| Compound | Space group | Case | Functional | Volume [Å³/atom] | experiment |
|---|---|---|---|---|---|
| cubic LiO | #225 | - | LDA | 7.8 | LiO (P63/mmc): volume 8.47 Å³/atom (diffraction) |
| trigonal Ba3CaRu2O9 | #164 | - | LDA | 13.2 | Ba3CaRu2O9 (P63/mmc): volume 14.64 Å³/atom (diffraction) |
| orthorhombic HfPb2 | #63 | - | PBEsol | 24.4 | - |
| monoclinic Mg2ZrSnN4 | #10 | - | PBEsol | 11.3 | - |
| Hf2PdSi2 | C2/m | - | PBEsol | 16.4 | - |
| Ag12NiIn3 | P4/mmm | -1.2% uniaxial strain along [001] | r2SCAN | 17.6 | - |
| orthorhombic Nb2MoO8 | #35 | at 5 GPa | PET-OMat-S (machine-learned potential) | 14.1 | - |
| monoclinic Ni2Co3Cu3Al2 | #6 | - | PBEsol | 11.4 | - |
| Ba2FeCu3Ga10 | Cm | at 10 GPa | PET-OMAD-S (machine-learned potential) | 16.2 | - |
| Sc6WO12 | R-3 | - | r2SCAN | 11.4 | volume 11.66 Å³/atom (diffraction) |
| monoclinic Ca2Pt2GaSn3 | #8 | at 1.5 GPa | PBEsol | 21.0 | - |
| Ti5Mo4 | P-3m1 | -2.4% biaxial strain in the (10-10) plane | HSE06 | 15.6 | - |